First-principles data

Mn2Ga5 [P4/mbm], (100) surface, 13.0 Å film by r2SCAN+rVV10 → calculated energy gap 0.00 eV
Mo₂As₃ [P2₁/m, #11], (100) slab, 12.0 Å thick film by r2SCAN+rVV10 → calculated energy gap 0.00 eV
TiIrGe [Pnma] by mBEEF → calculated energy gap 0.00 eV [observed: band gap = 0 eV (a metal, no gap)]
Mg2LaAu4Zn [R-3m], (10-10) surface, 5.2 Å film by HSE06 → calculated energy gap 0.00 eV
Ba₂AuCu [Amm2, #38], (010) slab, 9.1 Å thick film by r²SCAN → calculated energy gap 0.00 eV
In2Ga2AlN5 [C2], (100) surface, 3.7 Å film by HSE06 → calculated energy gap 2.01 eV
FrNa₂AsS₄ [I4̄2m, #121] by HISS → calculated energy gap 3.79 eV
MnAu₅Cu₆ [Immm, #71], (001) slab, 11.8 Å thick film by HSE06 → calculated energy gap 0.00 eV
PdAu [Pmma, #51], (100) slab, 7.0 Å thick film by HSE06 → calculated energy gap 0.00 eV
NbIr4Al5 [P4/mmm], (110) surface, 6.3 Å film by r2SCAN+SOC → calculated energy gap 0.00 eV
ZrMoSi [Pnma, #62], (100) slab, 10.4 Å thick film by r²SCAN → calculated energy gap 0.00 eV
ordered In₀.₅Ga₀.₅As₀.₅Sb₀.₅ [P222₁, #17], (110) slab, 4.3 Å thick film by HSE06 → calculated energy gap 1.81 eV
YAu4 [C2/m], (100) surface, 10.0 Å film by HISS → calculated energy gap 0.00 eV
Au₂Sb [P6₃/mmc, #194], (112̄0) slab, 10.4 Å thick film by HSE06 → calculated energy gap 0.00 eV
CrPd₄ [I4/m, #87], (110) slab, 4.3 Å thick film by HSE06 (remark: not the ground state) → calculated energy gap 0.00 eV
Cr₄Ru [I4/m, #87], (100) slab, 12.8 Å thick film by HSE12s → calculated energy gap 0.00 eV
YCoSn [Pnma, #62], (100) slab, 3.6 Å thick film by LDA → calculated energy gap 0.00 eV
CaPtP [P6̄m2, #187], (112̄0) slab, 16.1 Å thick film by HISS → calculated energy gap 0.00 eV
MgPtPd4 [Cmmm], (010) surface, 17.4 Å film by r²SCAN → calculated energy gap 0.00 eV
Sc₅Co₄Cu [P4/mmm, #123], (110) slab, 8.7 Å thick film by HISS → calculated energy gap 0.00 eV
CaCu₂GeS₄ [I4̄2m, #121], (100) slab, 11.6 Å thick film by GGA-PBEsol → calculated energy gap 1.24 eV
MgLa₂Al [Fm3̄m, #225], (110) slab, 5.4 Å thick film by HSE12s → calculated energy gap 0.00 eV
AgGeSiP3 [Cm], (010) surface, 3.8 Å film by HSE06 → calculated energy gap 1.50 eV
CdI2-type VBr₂ [P3̄m1, #164], ultrathin sheet, number of layers: 1 by r2SCAN+D3(BJ)+SOC (remark: not the ground state) → calculated energy gap 2.25 eV